Benchmark for C8H4O4Sn (C2)

Volume: calculated: r2SCAN+rVV10 11.05 Å³/atom | experiment: 11.59 Å³/atom (293 K, diffraction)